The (001) surface of SrGeSe3 in C2/m (14.1 Å film) was studied in r²SCAN, where its IP equals 5.21 eV.
tetragonal Ti₂Pd₂AlSb (110) in I4̄2d (8.5 Å thick film) was studied in MACE-MPA-0 (machine-learned potential), where its surface energy σ equals 1.23 J/m².
Within r²SCAN, aluminum at the silicon position in monoclinic Ba₃Ga₄Si₂ in C2/m (1 in every 6 substituted) is found to have a DOS within ~0.4 eV of EF of 0.433 states/eV per atom.
Within N12, orthorhombic CuGeO₃ (remark: not the ground state) is found to have a maximum local spin moment of 0.591 μB.
A freestanding sheet of tetragonal UNI in P4/nmm (thickness of 2 layers) was studied in HSE06+D3(BJ) (remark: doubtful), where its CBM depth below vacuum equals 3.80 eV.
Within r²SCAN, orthorhombic ScIrAl₂ (001) in Cmcm (3.5 Å thick film) is found to have a work function of 3.59 eV.
monoclinic AuAlS₂ (110) in P2/c (6.3 Å thick film) was studied in HSE, where its avg. NN distance rNN equals 2.257 Å, its vertical distance between the film's topmost and bottommost nuclei equals 9.382 Å and its separation of the closest pair of atoms equals 2.185 Å.
Ruthenium at the bismuth position in tetragonal Bi₂O₂Se in I4/mmm (3.85% Ru-doped) was studied in r²SCAN, where its net μ_spin per cell equals 5 μB and its maximum local spin moment equals 3.324 μB.
YPd2Sn2 in P4/nmm was studied in SG4, where its enthalpy of formation equals -0.78 eV per atom.
Within HSE, the (100) surface of SrAg2Al2 in I4/mmm (6.5 Å film) is found to have a work function of 3.29 eV.
Within BEEF-vdW, the (110) surface of RuPdGa2 in Fm-3m (4.3 Å film) is found to have a DOS within ~0.2 eV of EF of 0.556 states/eV per atom.
A neutral magnesium monovacancy in a sheet of MgSn₃O₄ (calculated in a cell of 32 atoms) was studied in SCAN+rVV10 (remark: doubtful), where its CBM depth below vacuum equals 4.58 eV.
tetragonal Nb₃WMo₄ in P4/mmm was studied in DFT-LDA, where its enthalpy of formation equals -0.12 eV per atom.
Within HSE03, cubic V₆RhPt in Pm3̄ is found to have a DOS within ~0.4 eV of EF of 0.802 states/eV per atom.
Within AM05, triclinic Sr₂CaIn₂As₄ in P1̄ is found to have a computed HOMO-LUMO energy gap ΔEHL of 0.179 eV.
A neutral lithium interstitial defect in monoclinic RbKAgP in P2₁/m (relative to the pure elements, supercell of 32 atoms) was studied in HSE (remark: doubtful: it includes the strain energy of another functional's geometry), where its formation energy E_f equals 1.62 eV.
Within r2SCAN+SOC, tetragonal BaSr₄Zn (101) in P4/mmm (11.6 Å thick film) is found to have a computed band gap of 0.00 eV.
FeNiTi2O6 in R3 was studied in GGA-PBEsol, where its enthalpy of formation equals -2.17 eV per atom.
A freestanding sheet of tetragonal TiTe in P4/nmm (thickness of 2 layers) was studied in HISS, where its DOS within ~0.2 eV of EF equals 0.444 states/eV per atom.
A neutral iron monovacancy in tetragonal BaEuFe₂O₅ in P4/mmm (calculated in a cell of 36 atoms) was studied in GGA-PBEsol (remark: not the ground state), where its mean outward NN displacement Δr around the defect equals 0.179 Å and its maximum atomic displacement in the host lattice equals 0.234 Å.
tetragonal CaRh₂GaSi (100) in P4/nmm (4.1 Å thick film) was studied in r2SCAN+SOC, where its surface energy σ equals 1.41 J/m².
Within HSE, indium at the tantalum position (12-fold site) in tetragonal Ta₃B₂ in P4/mbm (1 in every 18 substituted) is found to have a substitution energy E_sub of 2.56 eV.
Within HSE, monoclinic Ag₂SO₃ in P2₁/c is found to have an atomic volume of 15.3 Å^3/atom. In the lab, it shows a volume of 14.69 Å³/atom (diffraction).
Within GGA-PBEsol, orthorhombic Nb₂RhAu₂ (010) in Immm (8.0 Å thick film) is found to have a DOS within ~0.2 eV of EF of 0.930 states/eV per atom.
monoclinic K₂MgZrSe₄ in P2/m was studied in GW (G0W0@r2SCAN), where its computed band gap equals 2.08 eV.
Within r²SCAN, Si substituting for Ge (site 1 of 2) in La8Ge5Bi in I-4 (1 in 10) is found to have a lattice constant a of 9.498 Å, a lattice constant c of 9.434 Å, an average nearest-neighbor distance at the 8-coordinate dopant site of 3.250 Å and an atomic volume change ΔΩ/Ω0 of -0.090 %.
Within r²SCAN, a neutral iron monovacancy (site 1 of 3) in orthorhombic ScFe₁₂ in Immm (calculated in a cell of 26 atoms) is found to have a mean outward NN displacement Δr around the defect of -0.041 Å and a maximum atomic displacement in the host lattice of 0.135 Å.
hexagonal CaLa₂Ag₆ in P6/mmm was studied in HSE, where its enthalpy of formation equals -0.26 eV per atom.
orthorhombic Sr₃Al₂SnGe (100) in Imm2 (10.8 Å thick film) was studied in r²SCAN, where its surface energy σ equals 0.92 J/m².
hexagonal BaZn (112̄0) in P6₃/mmc (11.5 Å thick film) was studied in HSE, where its work function equals 2.58 eV.
Within PET-OMat-S+D3(BJ) (machine-learned potential), monoclinic Zr₄S₇Se in Cm (remark: without LO-TO splitting) is found to have a top zone-centre optical mode of 329 1/cm.
Within r²SCAN, orthorhombic Sn₂Ge₃SeTe₄ (100) in Imm2 (6.3 Å thick film) is found to have a CBM depth below vacuum of 4.52 eV.